Calculated properties

At the PET-OMat-S (machine-learned potential) level, sodium indium telluride (NaInTe2) (R-3m) shows a bulk elastic modulus of 28 GPa. According to r2SCAN meta-GGA, Na2Zn2PAs (P-6m2) (remark: doubtful) has a harmonic mean of the directional hole effective masses of 0.181 m₀. At the DFT-LDA level, Ti6InSn intermetallic (P-6m2) shows a mean atomic volume of 16.9 Å^3/atom. According to r²SCAN+D3(BJ)-ATM+SOC, Au3Cu intermetallic (Cmmm) has a N(E) within ~0.2 eV of EF of 0.288 states/eV per atom and a ⟨vF⟩ of 10.82 10⁵ m/s. At the r2SCAN meta-GGA level, rock-salt VC shows an a of 4.149 Å, a density of 5.856 g/cm3, a nearest-neighbor distance averaged over all atoms of 2.074 Å and an average distance d_avg from V to the 6 nearest atoms of 2.074 Å. Experiment gives it a = 4.169 Å (NaCl type, stoichiometric composition) and a density of 5.77 g/cm³ (face-centred cubic). At the PBEsol+SOC level, DyCu4In intermetallic (F-43m) shows a N(E) within ~0.2 eV of EF of 1.315 states/eV per atom. According to SevenNet-l3i5 (machine-learned potential), Rb4OCl2 (I4/mmm) has an E_f of -1.52 eV/atom. According to r2SCAN meta-GGA, rubidium magnesium cadmium arsenide (Rb2MgCdAs2) (P-4m2) has an electron effective mass of 0.13 m₀. According to BLYP, Mg3Zn2Se2Te3 (R3m) ((10-10) biaxial strain, ε = +1%) has a strain energy per atom of 1.323 meV per atom and a half-trace of the in-plane stress tensor (compression negative) of 0.649 GPa. At the r²SCAN+rVV10+SOC level, iron gallium silicide (FeGa2Si) (P6_3/mmc) ((0001) biaxial strain, ε = -3.6%) shows a N(E) within ~0.2 eV of EF of 0.384 states/eV per atom, a strain energy per atom of 47.49 meV per atom and a half-trace of the in-plane stress tensor (compression negative) of -17.03 GPa. At the HSE06 hybrid DFT level, Ca3AsClBr2 (P4/mmm) shows a computed Eg of 2.54 eV. At the GGA-PBEsol level, cesium oxide (CsO) (Cmce) shows a mean atomic volume of 25.2 Å^3/atom. In experiments on CsO (Immm), the volume is 26.11 Å³/atom (diffraction). According to GGA-PBEsol, Ba2InAl3 intermetallic (Cm) (remark: doubtful) has a λ of 0.147 and an electron mean free path at 300 K of 18.92 nm. According to PET-MAD-S 1.6 (machine-learned potential), In6AlAs6P (R3m) has an E_f of -0.40 eV/atom. According to r²SCAN+D3(BJ), Ba2TlIO6 (R3) (lattice fixed to that of Sr2TlIO6) (remark: without LO-TO splitting) has a maximum zone-center phonon frequency (no LO-TO splitting) of 645 cm^-1. According to HSE06 hybrid DFT, AlBN2 (Pc) (uniaxially strained by +1.5% along [001], zero transverse strain) has a computed smallest direct gap of 4.382 eV.